Compound; Space group; Theory; Remark; Result; experimental value
SrMn2Ge; Pmmn; r2SCAN; -; "maximum on-site magnetic moment 3.89 μ_B; J_s 0.04 T; magnitude of the spin polarisation P at the Fermi energy 39 %; energy advantage of parallel spin alignment over the best alternative arrangement -34 meV per magnetic atom"; -
Li2Mn2GeO5; Cmc2_1; r2SCAN; -; "maximum on-site magnetic moment 3.85 μ_B; J_s 0.00 T; energy advantage of parallel spin alignment over the best alternative arrangement -154 meV per magnetic atom"; -
TlCu3Ti2S5; P2_1/m; PBEsol; the magnetic order is undecided; "maximum on-site magnetic moment 0.69 μ_B; J_s 0.12 T; magnitude of the spin polarisation P at the Fermi energy 52 %; energy advantage of parallel spin alignment over the best alternative arrangement 1 meV per magnetic atom"; -
HfTi3O5; P3; r2SCAN+U; the magnetic order is undecided; "maximum on-site magnetic moment 1.04 μ_B; J_s 0.21 T; magnitude of the spin polarisation P at the Fermi energy 56 %"; -
FeGa2Sn; P4/mmm; r2SCAN; -; "maximum on-site magnetic moment 2.52 μ_B; J_s 0.00 T; magnitude of the spin polarisation P at the Fermi energy 0.00 %; energy advantage of parallel spin alignment over the best alternative arrangement -41 meV per magnetic atom"; -
CrTi2N3; Immm; r2SCAN; the magnetic order is undecided; "maximum on-site magnetic moment 2.23 μ_B; J_s 0.42 T; magnitude of the spin polarisation P at the Fermi energy 16 %; energy advantage of parallel spin alignment over the best alternative arrangement 3 meV per magnetic atom"; -
LaRuF7; P2_12_12_1; r2SCAN+rVV10; the magnetic order is undecided; "maximum on-site magnetic moment 1.13 μ_B; J_s 0.00 T; energy advantage of parallel spin alignment over the best alternative arrangement 0.0 meV per magnetic atom"; -
YBiCoS5; P2_1; r2SCAN+rVV10; the magnetic order is undecided; "maximum on-site magnetic moment 0.99 μ_B; J_s 0.07 T; magnitude of the spin polarisation P at the Fermi energy 75 %; energy advantage of parallel spin alignment over the best alternative arrangement 0.0 meV per magnetic atom"; -
Li8Mn3Si4O15; C2; r2SCAN+U; -; "maximum on-site magnetic moment 4.09 μ_B; J_s 0.00 T; energy advantage of parallel spin alignment over the best alternative arrangement -4 meV per magnetic atom"; -
Ba3WInP4; I4/mcm; r2SCAN; -; "maximum on-site magnetic moment 0.23 μ_B; J_s 0.04 T; magnitude of the spin polarisation P at the Fermi energy 62 %"; -
Mn3Ga; Pm-3m; r2SCAN; the magnetic order is undecided; "maximum on-site magnetic moment 3.63 μ_B; J_s 0.00 T; magnitude of the spin polarisation P at the Fermi energy 0.00 %; energy advantage of parallel spin alignment over the best alternative arrangement -69 meV per magnetic atom"; "Mn3Ga (D0_22, I4/mmm): saturation magnetisation = 0.23 T (298 K); Mn3Ga (I4/mmm): ordered moment = 2 μB (powder, for Mn, neutron diffraction)"
Mo2Fe2IrPt2; I4/mmm; r2SCAN; the magnetic order is undecided; "maximum on-site magnetic moment 3.20 μ_B; J_s 0.77 T; magnitude of the spin polarisation P at the Fermi energy 19 %; energy advantage of parallel spin alignment over the best alternative arrangement 1 meV per magnetic atom"; -